{"compound": "hexagonal tungsten silicide", "space_group": "No. 180", "system": "+1% (10-10) biaxial strain", "method": "B3PW91", "computed minimum direct band gap [eV]": 1.498}
{"compound": "Nowotny–Juza lithium zinc arsenide", "method": "GW (G₀W₀@PBE)", "computed minimum direct band gap [eV]": 1.444, "lab value": "band gap = 1.51 eV (300 K, optical absorption edge)"}
{"compound": "OsRuAs4", "space_group": "No. 10", "method": "OFR2", "computed minimum direct band gap [eV]": 0.902}
{"compound": "AlB2N3", "space_group": "No. 115", "system": "+0.5% (001) biaxial strain", "method": "HSE06", "computed minimum direct band gap [eV]": 4.665, "elastic strain energy [meV/atom]": 0.676, "average in-plane normal stress (+ tensile, − compressive) [GPa]": 3.285}
{"compound": "LiFeO3", "space_group": "No. 148", "method": "r²SCAN", "computed minimum direct band gap [eV]": 1.633}
{"compound": "ZrSn2S4Se2", "space_group": "No. 156", "system": "at 3 GPa", "method": "HSE06+D3(BJ)", "computed minimum direct band gap [eV]": 1.700}
{"compound": "HfPtS2Se2", "space_group": "No. 156", "method": "r²SCAN+D3(BJ)", "computed minimum direct band gap [eV]": 1.388}
{"compound": "Sr4CdHgP2As2", "space_group": "Pm", "method": "optB88-vdW", "remark": "doubtful: the gap is so narrow that the bands may be crossed or inverted", "computed minimum direct band gap [eV]": 0.082}
{"compound": "Ga3Al2P3As2", "space_group": "R3m", "method": "HSEsol", "computed minimum direct band gap [eV]": 2.048}
{"compound": "Sn3Pb5O12", "space_group": "No. 1", "system": "-0.5% (001) biaxial strain", "method": "HSE06", "computed minimum direct band gap [eV]": 1.840}
{"compound": "alpha-SnSe", "space_group": "Pnma", "method": "r²SCANh", "computed minimum direct band gap [eV]": 1.556, "lab value": "smallest direct gap = 1.3 eV"}
{"compound": "tetragonal barium dioxide", "space_group": "No. 139", "method": "WC", "computed minimum direct band gap [eV]": 2.110}
{"compound": "YAuTe2", "space_group": "No. 166", "method": "mTASK", "computed minimum direct band gap [eV]": 2.397}
{"compound": "Ga2B4As3Sb3", "space_group": "No. 156", "method": "TASK", "computed minimum direct band gap [eV]": 0.568}
{"compound": "tetragonal rutile tin(IV) oxide", "method": "HSEsol", "computed minimum direct band gap [eV]": 2.674, "lab value": "band gap = 3.5 eV (n-type electrode)"}
{"compound": "AlPS4 (aluminium thiophosphate)", "space_group": "No. 82", "method": "B1WC", "computed minimum direct band gap [eV]": 3.787}
{"compound": "chalcopyrite magnesium germanium diphosphide", "system": "+2% (100) biaxial strain", "method": "HSE06", "computed minimum direct band gap [eV]": 2.236, "elastic strain energy [meV/atom]": 5.604, "average in-plane normal stress (+ tensile, − compressive) [GPa]": 1.997, "lab value": "unstrained MgGeP2 (sphalerite, F-43m): band gap = 2.0 eV"}
{"compound": "InGaP2", "space_group": "No. 156", "system": "at 1.5 GPa", "method": "HSE06@PBE", "computed minimum direct band gap [eV]": 1.504, "lab value": "Ga0.5In0.5P (alloy, F-43m) at ambient pressure: band gap = 1.85 eV (direct)"}
{"compound": "SrCuTeF", "space_group": "No. 129", "system": "+2.4% [100] uniaxial strain, lateral dimensions fixed", "method": "r²SCAN+SOC", "computed minimum direct band gap [eV]": 1.594}
{"compound": "WTeCl4", "space_group": "No. 2", "method": "LDA", "computed minimum direct band gap [eV]": 0.717}
{"compound": "CdZn3SeTeS2", "space_group": "No. 25", "method": "HSE06", "computed minimum direct band gap [eV]": 1.744, "G_VRH [GPa]": 25.80, "VRH Young's modulus [GPa]": 67.66, "Poisson's ratio (Hill)": 0.311, "longitudinal sound velocity v_l (polycrystalline) [km/s]": 4.355, "polycrystalline transverse sound velocity [km/s]": 2.280}
{"compound": "SrCa4CdSe6", "space_group": "No. 12", "system": "(010) biaxial strain, ε_∥ = -3.6%, ε_⊥ = 0", "method": "HSE06", "computed minimum direct band gap [eV]": 3.105}
{"compound": "MgZn4STe4", "space_group": "No. 82", "method": "PBE0-1/3", "computed minimum direct band gap [eV]": 3.623, "G_VRH [GPa]": 23.38, "VRH Young's modulus [GPa]": 60.89, "elastic tensor component C11 [GPa]": 77.31, "elastic tensor component C12 [GPa]": 35.04, "elastic tensor component C13 [GPa]": 41.14}
{"compound": "HfGeO4 (hafnium germanate)", "space_group": "No. 88", "system": "(001) biaxial strain, ε_∥ = +2.4%, ε_⊥ = 0", "method": "HSE06", "computed minimum direct band gap [eV]": 5.829}